Formula  Space group  System  Theory  Remark  Result  measured
ordered CuIn0.5Ga0.5Te2  I-4  -  TPSS  doubtful: it includes the strain energy of another functional's geometry  ΔEf -0.2 eV per atom  -
TaW5Ti2  I4/mmm  -  DFT-r2SCAN  -  intrinsic resistivity at 300 K 13 μΩ-cm  -
Ag2In2SnSb  P-4m2  -  HISS  -  volume 25 A^3/atom  -
Pd5InAs  P4/mmm  -  HISS  -  electronic density of states near the Fermi level (within about 0.2 eV) 0.122 states/eV per atom  -
monoclinic aluminum niobate  -  uniaxial ε_[010] = +3%, ε⊥ = 0  HSE06+BSE  -  binding energy of the lowest Q = 0 exciton 1.131 eV; spectral position of the lowest-energy bright exciton 4.303 eV; 589 nm refractive index with excitonic contributions included 2.094  -
Pd2PtCu  P4/mmm  keeping the Pd2PtAu lattice  N12  without LO-TO splitting  top zone-centre optical mode 174 cm-1  -
Cu3Au2Sn  C2/m  -  PET-OMAD-S (machine-learned potential)  -  modulus of rigidity (Hill average) 23.17 GPa; Hill Young's modulus EH 65.14 GPa; VRH Poisson's ratio 0.406; longitudinal wave velocity of the polycrystalline aggregate 3.381 km/s; shear sound speed (polycrystalline) 1.347 km/s; Debye characteristic temperature from elastic data 183.2 K  -
HfCu2Si2  I4/mmm  -  DFT-PBEsol  without LO-TO splitting  top zone-centre optical mode 541 cm-1  -
half-Heusler ZrIrAs  -  -  WC  -  volume 19 A^3/atom  -
W3MoS8  P-6m2  -  DFT (LDA)  -  volume 17 A^3/atom  -
AgLi2AsS4  I-42m  -  DFT-PBEsol  -  effective mass of electrons 0.49 m_e  -
Zn2SnTeSe3  Cm  -  PET-MAD-S 1.6 (machine-learned potential)  -  modulus of rigidity (Hill average) 22.84 GPa; Hill Young's modulus EH 57.58 GPa; Γ-point frequency of the computational cell's topmost phonon branch 222.0 cm-1; alloy formation enthalpy from the P-42m parent compounds Zn2SnSe4 and Zn2SnTe4 7.654 meV per atom; VRH Poisson's ratio 0.261; longitudinal wave velocity of the polycrystalline aggregate 3.636 km/s  -
Al2AsSb  P3m1  -  DFT (LDA)  -  K0 64 GPa  -
stannite copper zinc germanium selenide  -  -1.2% [100] uniaxial strain  DFT-r2SCAN  -  lowest optical phonon frequency at Γ (imaginary shown as negative) 62.43 cm-1  -
TaIrRhNi  Pmmm  -  DFT (LDA)  -  ΔEf -0.5 eV per atom  -
Si5CGe4  I-4m2  -  DFT-PBEsol  -  elastic constant C33 155.7 GPa; elastic constant C44 73.90 GPa; VRH Poisson's ratio 0.243; empirical Vickers hardness estimate 8.757 GPa; longitudinal wave velocity of the polycrystalline aggregate 6.577 km/s; shear sound speed (polycrystalline) 3.831 km/s  -
MnCoNiSn  F-43m  keeping the MnCoNiAl lattice  r²SCAN+rVV10  -  magnetic moment per atom 1.4 μB/atom  unstrained MnCoNiSn (F-43m): saturation moment per atom = 1.2 μB (5 K, magnetisation isotherm to 50 kOe)
Y6InBiCO  F-43m  -  MACE-MPA-0 (machine-learned potential)  -  volume 23 A^3/atom  -
ZrPt2Ga  P63/mmc  -  DFT-PBEsol  -  K0 196 GPa  -
ScGaN2  R-3m  -1% uniaxial strain along [0001]  DFT-PBEsol  -  volume 10 A^3/atom  -
CdAlAsTe  R3m  -  mBJ  -  effective mass of electrons 0.14 m_e  -
Hg2SiSe2S2  P1  -  MACE-MPA-0 (machine-learned potential)  -  K0 30 GPa  -
B3N2P  C222  external pressure of 1.5 GPa  DFT-r2SCAN  without LO-TO splitting  top zone-centre optical mode 1125 cm-1  -
ordered Cs0.25Rb0.5K0.25H  Cmmm  -  DFT-r2SCAN  -  one-third of the trace of the high-frequency dielectric tensor 2.711; zero-frequency electronic refractive index (directional average) 1.647  -
trigonal selenium  P3121  -  rev-vdW-DF2  -  lowest optical phonon frequency at Γ (imaginary shown as negative) 122.0 cm-1; direction-averaged lattice contribution to the thermal conductivity at 300 K 2.795 W/m·K; phonon thermal conductivity perpendicular to the c-axis at 300 K 1.710 W/m·K; phonon thermal conductivity along the c-axis at 300 K 4.964 W/m·K; average lattice thermal conductivity of the isotopically pure crystal at 300 K 2.853 W/m·K  thermal conductivity = 2 W/(m K) (298 K), thermal conductivity = 1.31 W/(m K) (gray, in the basal plane, 300 K), thermal conductivity = 4.52 W/(m K) (along c, 300 K, recommended value from a compilation of measurements)
C3IN  P21/m  external pressure of 3 GPa  r²SCAN+D3(BJ)  -  lowest optical phonon frequency at Γ (imaginary shown as negative) 53.24 cm-1  -
Mg4InGaP2N8  Pm  -  mBEEF  -  effective mass of electrons 0.31 m_e  -
Ba3Sc2WO9  P-3m1  -  DFT-r2SCAN  -  ΔEf -3.3 eV per atom  -
AgAl7  P4/mmm  -  DFT (LDA)  -  theoretical band gap 0.0 eV  -
ordered Mg0.5Hg0.5SnP2  I-4  -1.6% [001] uniaxial strain  DFT-HSE06  -  lowest optical phonon frequency at Γ (imaginary shown as negative) 55.73 cm-1  -
LaTaO4  P2/c  -  DFT-r2SCAN  -  unit-cell parameter a 5.320 Å; unit cell dimension b 5.721 Å; c 5.480 Å; density 7.694 g cm⁻³; avg. NN distance rNN 2.003 Å; cell angle beta (conventional cell) 96.62 deg  -
half-Heusler TaIrGe  -  -  RPA@r²SCAN  -  ΔEf -0.6 eV per atom  -